Calculated properties

orthorhombic BaSi2 (space group No. 62)
functional: r2SCAN+rVV10
volume per atom: 28.9 Å³/atom
experiment: volume 29.03 Å³/atom (diffraction)

rhombohedral Na2N3F (space group No. 166)
functional: DFT (r2SCAN)
volume per atom: 13.2 Å³/atom